{"formula": "InSe", "sg": "R3m", "case": "sheet, 1 layer", "xc": "LDA", "conduction band minimum below the vacuum level [eV]": 4.5, "lab value": "InSe (layered, R3m): electron affinity = 4.45 eV (few layers)"}
{"formula": "tetragonal AlGaO6W", "sg": "#113", "case": "(100)-oriented surface, film 9.2 angstroms in thickness", "xc": "GGA-PBEsol", "conduction band minimum below the vacuum level [eV]": 6.2}
{"formula": "orthorhombic ordered Si0.5Ge0.5", "sg": "#44", "case": "(110)-oriented surface, H-terminated 10.3 Å slab", "xc": "r²SCAN", "conduction band minimum below the vacuum level [eV]": 3.6}
{"formula": "rhombohedral HgPbS2", "sg": "#160", "case": "(11-20)-oriented surface, film 6.1 angstroms in thickness", "xc": "LAK", "conduction band minimum below the vacuum level [eV]": 3.8}